DFT results

* Cd3S2Te (I4/mmm): r2SCAN+rVV10 formation energy -0.59 eV per atom
* Al3 Co1 Cu1 (P3m1, trigonal): PET-OMat-S (machine-learned potential) C44 76.76 GPa, isotropic Poisson ratio (VRH) 0.236, longitudinal wave velocity of the polycrystalline aggregate 6.828 km s⁻¹, shear sound speed (polycrystalline) 4.013 km s⁻¹, θD^el 546.7 K
* zincblende indium monoantimonide (F-43m, cubic): PBE D_calc 5.444 g/cm³, mean NN distance 2.862 angstrom, cell parameter a 6.609 angstrom, average of the 4 shortest interatomic distances from the In site 2.862 angstrom [measured: density 5.775 g/cm³ (298 K), a = 6.48 Å (cubic)]
* CoNi3Si4 (R3), on the lattice of PtNi3Si4: r²SCAN DOS within ~0.2 eV of EF 0.379 states/eV per atom
* demicheleite-(Br) (BiSBr) (Pnma), +2% biaxial strain in the (010) plane: r2SCAN+D4 calculated Eg (direct) 2.406 eV [measured: BiSBr (Pnma): smallest direct gap 2.25 eV (nanostructure, optical absorption)]
* HfNbV2O8 (C2/m), spins ferromagnetic: PBE (remark: doubtful) DOS within ~0.4 eV of EF 0.499 states/eV per atom, degree of spin polarisation around EF 98.42 %
* vacancy-ordered double perovskite Rb2HfCl6 (Fm-3m): PET-OMat-S (machine-learned potential) formation energy -2.18 eV per atom
* Ag2 Cl3 (R-3c, rhombohedral): r²SCAN DOS within ~0.2 eV of EF 1.066 states/eV per atom